Computed values

CoAgInSe₃ (Cm) by PBEsol+SOC (remark: not the ground state) → magnetic moment 0.48 Bohr magnetons per atom
Sn₂BiSbS₅ (R3m) by rVV10 → Hill-averaged shear modulus G_H 14.79 GPa, E_VRH 39.11 GPa, elastic constant C11 69.56 GPa, elastic constant C12 34.10 GPa, elastic constant C13 25.78 GPa, elastic constant C33 38.82 GPa
Mg₂As₂S₄BrCl (Cm) by HSE06 hybrid DFT → theoretical energy gap 2.12 eV
BaTiTa₂O₈ (C2/m) by DFT (PBEsol) → Hill-averaged shear modulus G_H 26.44 GPa, E_VRH 66.14 GPa, VRH Poisson's ratio 0.251, longitudinal wave speed c_L in a polycrystal 3.750 km/s, S-wave velocity of the polycrystalline material 2.164 km/s
tetragonal perovskite BTO, (110) biaxial strain, ε = -0.8% by r2SCAN meta-GGA (remark: doubtful: two programs disagree under PBEsol) → distance from Ti to its farthest first-shell neighbor 2.249 Å
TlSrFCl₂ (P2₁/m) by rVV10 (remark: without LO-TO splitting) → highest phonon wavenumber at q = 0 (without LO–TO splitting) 334 cm⁻¹
Mg₆PdIn₂ (P-62m) by MACE-MPA-0 (machine-learned potential) → heat of formation -0.26 eV atom⁻¹
CrTaAs₂ (P-3m1) by optPBE-vdW → V/N 17.6 Å³ per atom
GdFe₂Si₂ (I4/mmm) by DFT (PBEsol) → crystal density 7.380 g/cm^3, mean nearest-neighbour distance 2.409 Å, a-axis length 3.925 Å, c 9.495 Å, average nearest-neighbor distance at the 4-coordinate Fe site 2.247 Å
MgCN₂ (magnesium cyanamide) (R-3m), [11-20], [1-100] shear strain component = +2.25% by r2SCAN meta-GGA → theoretical energy gap 4.24 eV
BaCrF6 (R-3m) by r2SCAN meta-GGA → V/N 13.9 Å³ per atom; vs measured: volume = 13.83 Å³/atom (diffraction)
TlPF₆ (thallium(I) hexafluorophosphate) (R-3m), (0001) biaxial strain, ε = +1.6% by DFT (PBEsol) → strain energy per atom 0.665 meV atom⁻¹, mean in-plane stress (negative in compression) 0.419 GPa
NbRuIrCo (Pmmm), (001) biaxial strain, ε = +0.8% by HSE06 hybrid DFT → theoretical energy gap 0.00 eV
TiIr3 (R-3m) by r2SCAN meta-GGA → a-axis length 5.455 Å, c 6.682 Å, crystal density 18.07 g/cm^3, mean nearest-neighbour distance 2.727 Å, average nearest-neighbor distance around Ti (CN = 12) 2.728 Å
CdPbF₆ (R-3), fixed ZnPbF₆ cell by mBJ → theoretical min. direct gap 4.788 eV
Al2B5N6P (R3m), +1.5% biaxial strain in the (0001) plane by PET-OMat-S (machine-learned potential) → strain energy per atom 5.920 meV atom⁻¹, mean in-plane stress (negative in compression) 7.774 GPa
CuAgCl₂ (P-4m2) by AM05 → B_0 44 GPa
CsGeSbI₆ (P312) by DFT (PBEsol) → min. optical phonon freq. at Γ (imag. as negative) 16.85 cm⁻¹, ⟨ε_∞⟩ 4.848, static refractive index n(0) averaged over directions 2.202
BeGaAlTe₄ (I-4) by evGW0@r²SCAN → theoretical min. direct gap 2.642 eV
Mg₃N₂ (magnesium nitride) (R-3c), -1% [0001] uniaxial strain by DFT (PBEsol) → strain energy per atom 0.690 meV atom⁻¹, applied uniaxial stress (σ > 0 for tension) -1.754 GPa
SrLaAgIn (F-43m) by PET-OMAD-S (machine-learned potential) (remark: without LO-TO splitting) → highest phonon wavenumber at q = 0 (without LO–TO splitting) 121 cm⁻¹
TiTaSi₂ (Pmc2₁) by HSE06 hybrid DFT → mean density of states in a window of roughly ±0.2 eV centred on E_F 0.395 states/eV per atom
PbZn₂SeTe₂ (Cm), fixed PbCd₂SeTe₂ cell by r2SCAN meta-GGA → mean nearest-neighbour distance 2.723 Å, average nearest-neighbor distance at the 4-coordinate Zn site 2.726 Å
RbLiCl₂ (Cmcm) by r²SCAN+D3(BJ) → V/N 26.1 Å³ per atom
Ca₂Ga₂Se₅ (P-3m1) by optPBE-vdW → heat of formation -1.22 eV atom⁻¹
Ru₂Ni₄Al₃Ge₃ (I4/mmm) by HSE06 hybrid DFT → theoretical energy gap 0.00 eV
HfTiAl2 (P4/mmm), +1.5% shear strain between [001] and [110] by HSE06 hybrid DFT → min. optical phonon freq. at Γ (imag. as negative) 217.0 cm⁻¹
In₂Al₅P₃As₄ (R3m), -4.5% strain along [0001], no Poisson relaxation by HSE06 hybrid DFT → theoretical energy gap 1.73 eV
MgHgS₂ (R3m), at 1 GPa by PBEsol0 → theoretical min. direct gap 2.317 eV
NaLi₂AgSr₂S₄ (Cm) by DFT (PBEsol) → heat of formation -1.44 eV atom⁻¹
Cd₄SSe₃ (R3m), (0001) biaxial strain, ε = -2% by r2SCAN meta-GGA (remark: without LO-TO splitting) → highest phonon wavenumber at q = 0 (without LO–TO splitting) 281 cm⁻¹
Al₃P₂As (I-4m2) by DFT (PBEsol) (remark: doubtful) → m_e* 0.32 mₑ